Computed values

When hexagonal MgAuGa (P-62m) is calculated with DFT-PBEsol, the lattice parameter a is 7.385 Å and the lattice constant c is 3.317 Å. Experimentally, it has a = 7.368, c = 3.374 Å (296 K, X-ray diffraction).
When a 2D slab of rhombohedral InSbSTe2 (R3m) (2 layers) is calculated with revPBE+D3 (remark: doubtful), the workfunction is 5.5 eV.